Calculated properties

We ran DFT-PBEsol on Ge5SiN8 (I-4) and found that its computed widest gap near the Fermi level is 1.855 eV and its computed gap between filled and empty levels is 1.855 eV.
We ran rVV10 on trigonal Hf$_2$S$_2$SeTe (P3m1, #156) and found that its lattice constant a is 3.775 Å and its lattice constant c is 12.42 Å.
We ran DFT-r2SCAN on a neutral C antisite on the Zr site in rhombohedral ZrSiC$_2$ (R3m, #160) (biaxially strained by +3.6% in the (0001) plane (ordered-cell indices), supercell of 28 atoms, chemical potentials of the pure elements) (remark: doubtful: it includes the strain energy of another functional's geometry) and found that its defect formation energy is 4.7 eV.
As measured, bulk PdCoO2 (R-3m) has a band gap of 0 eV (a metal, no gap). We ran PBEsol+U on a (11$\bar{2}$0)-oriented surface of delafossite PdCoO$_2$ (film 7.2 angstroms in thickness) and found that its computed band gap is 0.0 eV.
We ran WC on a neutral Se vacancy (site 4 of 4) in TaNb3Se8 (P2/m) (24-atom cell, from the pure elements) (remark: doubtful: it includes the strain energy of another functional's geometry) and found that its defect formation energy is 3.1 eV.
We ran DFT-PBEsol on tetragonal SnPb$_2$CGe$_2$ (I$\bar{4}$m2, #119) and found that its lattice constant a is 4.152 Å, its lattice constant c is 18.08 Å, its density is 7.357 g/cm³, its mean distance to the nearest neighbour is 2.507 Å and its shortest distance between two atoms is 2.401 Å.
When a neutral W antisite on the Mo site in trigonal WMoS$_2$Te$_2$ (P3m1, #156) (vs. pure elements, 24 atoms/cell) is calculated with PBE+D3(BJ), the defect formation energy is 0.4 eV.
When a (10$\bar{1}$0)-oriented surface of hexagonal lithium chloride (P6$_3$mc, #186) (film 10.2 angstroms in thickness) is calculated with PBE+D3(BJ), the electron affinity is 1.8 eV.
We ran DFT (LDA) on a (110)-oriented surface of cubic thorium monosulfide (Fm$\bar{3}$m, #225) (film 6.0 angstroms in thickness) and found that its surface energy is 1.5 J/m2.
When the (001) surface of rock-salt NbC (Fm-3m) (6.7 Å film) is calculated with DFT-PBEsol, the density of states within about 0.2 eV of the Fermi level is 0.380 states/eV per atom.
We ran DFT-PBEsol on triclinic Sr$_4$HfNb$_3$O$_{12}$ (P$\bar{1}$, #2) and found that its energy of formation is -3.1 eV/atom.
We ran PW91 on a (100)-oriented surface of monoclinic Zr$_4$TiC$_5$ (C2/m, #12) (film 4.7 angstroms in thickness) and found that its density of states within about 0.2 eV of the Fermi level is 0.956 states/eV per atom.